In experiments on HfSi2 (Cmcm) at ambient pressure, the volume is 16.23 Å³/atom (diffraction). C49 HfSi2 [Cmcm, no. 63] (external pressure of 8 GPa) was studied in PBEsol, where its volume equals 15.0 Å³/atom.